compound, symmetry, case, method, remark, result, experiment
TiN, P63/mmc, on the lattice of ZrN, MACE-MPA-0 (machine-learned potential), -, elastic stiffness constant C44 12.54 GPa; ν (Hill average) 0.274, unstrained TiN (Fm-3m): Poisson's ratio = 0.25
ordered Hf0.2Zr0.8O2, "R-3m, #166", -, MACE-MPA-0 (machine-learned potential), -, elastic stiffness constant C44 157.4 GPa, -
ZnGeN2, P3m1, -, PBEsol, -, elastic stiffness constant C44 66.39 GPa; ν (Hill average) 0.286; vL (polycrystal) 6.691 km s⁻¹; vt (polycrystal) 3.660 km s⁻¹; ΘD (elastic) 537.9 K, -
Sn4GeS5Se5, "P3m1, #156", -, PET-OMat-S+D3(BJ) (machine-learned potential), -, elastic stiffness constant C44 8.18 GPa; ν (Hill average) 0.286, -
W, -, -, PBEsol, -, elastic stiffness constant C44 151.7 GPa; ν (Hill average) 0.291; vL (polycrystal) 5.254 km s⁻¹; vt (polycrystal) 2.851 km s⁻¹; ΘD (elastic) 378.1 K, "C44 = 157 GPa (bcc, single crystal), Poisson's ratio = 0.28 (polycrystal, 295 K), longitudinal speed of sound = 5174 m/s (bcc, 298 K), transverse speed of sound = 2870 m/s (bcc), Debye temperature = 315 K (average value)"
RuZrTiN3, "P3m1, #156", -, PET-OMat-S (machine-learned potential), -, elastic stiffness constant C44 126.5 GPa; ν (Hill average) 0.311; vL (polycrystal) 7.288 km s⁻¹; vt (polycrystal) 3.817 km s⁻¹; ΘD (elastic) 580.4 K, -
Fe2Pt3Co3, "P4mm, #99", -, MACE-MPA-0 (machine-learned potential), -, elastic stiffness constant C44 121.5 GPa; ν (Hill average) 0.313; vL (polycrystal) 5.014 km s⁻¹; vt (polycrystal) 2.615 km s⁻¹; ΘD (elastic) 368.0 K, -
VSe, "Fm-3m, #225", -, LDA, not the ground state, elastic stiffness constant C44 -2.03 GPa, -
Zn2HgTe3, "I-4m2, #119", -, Stillinger-Weber (force field), -, elastic stiffness constant C44 19.51 GPa; ν (Hill average) 0.337; vL (polycrystal) 3.308 km s⁻¹; vt (polycrystal) 1.641 km s⁻¹; ΘD (elastic) 176.3 K, -
rock-salt ZrN, Fm-3m, -, LDA, -, elastic stiffness constant C44 126.8 GPa; ν (Hill average) 0.252; vL (polycrystal) 8.222 km s⁻¹; vt (polycrystal) 4.732 km s⁻¹; ΘD (elastic) 690.6 K, "C44 = 138 GPa (rock salt), Poisson's ratio = 0.25, Debye temperature = 515 K (B1, calorimetric, computed per mole of metal atoms, not per mole of all atoms, low-temperature specific heat)"
bcc Ta, -, -, PBE, -, elastic stiffness constant C44 79.11 GPa; ν (Hill average) 0.347; vL (polycrystal) 4.160 km s⁻¹; vt (polycrystal) 2.015 km s⁻¹; ΘD (elastic) 255.9 K, "C44 = 82.6 GPa (cubic, single crystal, 298 K), Poisson's ratio = 0.35 (body-centered cubic), longitudinal speed of sound = 4100 m/s (bcc), transverse speed of sound = 2.039 km/s (300 K, Hill average of single-crystal elastic constants), Debye temperature = 245 K (representative value)"
LiOs2AgO6, R32, -, PET-OMat-S (machine-learned potential), -, elastic stiffness constant C44 88.02 GPa; ν (Hill average) 0.323; vL (polycrystal) 5.515 km s⁻¹; vt (polycrystal) 2.821 km s⁻¹; ΘD (elastic) 422.9 K, -
MgGa2P2, P63/mmc, -, PET-OMAD-S (machine-learned potential), -, elastic stiffness constant C44 33.47 GPa; ν (Hill average) 0.256; vL (polycrystal) 5.611 km s⁻¹; vt (polycrystal) 3.215 km s⁻¹; ΘD (elastic) 398.3 K, -
Ta3MnS6, "P6_3/mcm, #193", -, MACE-MPA-0 (machine-learned potential), -, elastic stiffness constant C44 41.15 GPa; ν (Hill average) 0.115; vL (polycrystal) 4.036 km s⁻¹; vt (polycrystal) 2.662 km s⁻¹; ΘD (elastic) 331.6 K, -
Pb2ZnSeTe2, P3m1, at 3 GPa, LDA, -, elastic stiffness constant C44 29.62 GPa; ν (Hill average) 0.393; vL (polycrystal) 3.189 km s⁻¹; vt (polycrystal) 1.337 km s⁻¹; ΘD (elastic) 152.1 K, -
fcc Ru, -, -, PBEsol, -, elastic stiffness constant C44 277.2 GPa; ν (Hill average) 0.246; vL (polycrystal) 7.052 km s⁻¹; vt (polycrystal) 4.091 km s⁻¹; ΘD (elastic) 569.4 K, "Ru (P63/mmc): longitudinal speed of sound = 6.75 km/s (single crystal); Ru (hcp, P63/mmc): Poisson's ratio = 0.25 (298 K, annealed), transverse speed of sound = 3740 m/s; Ru (hexagonal, P63/mmc): Debye temperature = 600 K"
PtCuAl2, "P4mm, #99", -, PET-OMat-S (machine-learned potential), -, elastic stiffness constant C44 13.64 GPa; ν (Hill average) 0.392; vL (polycrystal) 4.300 km s⁻¹; vt (polycrystal) 1.810 km s⁻¹; ΘD (elastic) 249.6 K, -
ordered Cd0.5Hg0.5S, "R3m, #160", -, Stillinger-Weber (force field), -, elastic stiffness constant C44 29.37 GPa; ν (Hill average) 0.286; vL (polycrystal) 4.148 km s⁻¹; vt (polycrystal) 2.272 km s⁻¹; ΘD (elastic) 257.9 K, -
BaSrNI, R3m, -, SevenNet-l3i5 (machine-learned potential), -, elastic stiffness constant C44 15.33 GPa; ν (Hill average) 0.297; vL (polycrystal) 3.420 km s⁻¹; vt (polycrystal) 1.836 km s⁻¹; ΘD (elastic) 195.8 K, -
rock salt HfN, "Fm-3m, #225", -, PBE, -, elastic stiffness constant C44 126.1 GPa; ν (Hill average) 0.249; vL (polycrystal) 5.935 km s⁻¹; vt (polycrystal) 3.431 km s⁻¹; ΘD (elastic) 501.3 K, "C44 = 150 GPa (rock salt), Poisson's ratio = 0.28 (sound velocity), Debye temperature = 291 K (NaCl type, 298 K, diffraction, X-ray Debye-Waller factors)"
ordered Sn0.5Si0.5C, "P6_3mc, #186", -, PET-OMat-S (machine-learned potential), -, elastic stiffness constant C44 92.45 GPa, -
TiNbCN, "P4/mmm, #123", -, PET-OMat-S (machine-learned potential), -, elastic stiffness constant C44 149.1 GPa; ν (Hill average) 0.251; vL (polycrystal) 8.896 km s⁻¹; vt (polycrystal) 5.132 km s⁻¹; ΘD (elastic) 772.0 K, "TiNbCN (alloy, Fm-3m): Poisson's ratio = 0.22 (sound velocity)"
ordered In0.5Ga0.5Bi, "P3m1, #156", -, PET-OMAD-S (machine-learned potential), -, elastic stiffness constant C44 12.75 GPa, -
InBNSb, P3m1, -, MACE-MPA-0 (machine-learned potential), -, elastic stiffness constant C44 9.40 GPa; ν (Hill average) 0.353; vL (polycrystal) 3.448 km s⁻¹; vt (polycrystal) 1.643 km s⁻¹; ΘD (elastic) 207.8 K, -